Computed values

Compound; Symmetry; expt.; Method; Remark; Formation energy [eV per atom]
Sn2S3Se; Imm2; -; DFT (PBE); doubtful: it includes the strain energy of another functional's geometry; -0.36
ZrTe2; P-3m1; formation enthalpy = -294.1 kJ/mol (powder, 298.15 K, fluorine combustion calorimetry); DFT (LDA); doubtful: it includes the strain energy of another functional's geometry; -0.90